Simulation summary

PBE0@PBE gives AlGaIn2O6 (space group Cm) a computed E_g of 4.52 eV.
DFT-PBE predicts that Al2CoIr (space group Fm-3m) has a computed E_g of 0.00 eV.
DFT (LDA) predicts that As3Ga2In4P3 (space group Cm) (+1.5% biaxial strain in the (001) plane) (remark: doubtful: the gap is so narrow that the bands may be crossed or inverted) has a computed E_g of 0.07 eV.
DFT-HSE06 gives LiFeP2O7 (lithium iron(III) pyrophosphate) (space group P21) (no spin) a computed E_g of 0.00 eV. Measurements on LiFeP2O7 (P21) find an optical gap of 2.58 eV (single crystal, absorption edge in optical transmission).